gamma-Sr2GeSe4, -2.25% biaxial strain in the (001) plane by r2SCANh -> calculated band gap 2.6 eV [observed: unstrained Sr2GeSe4 (Ama2): band gap 2.0 eV (optical)]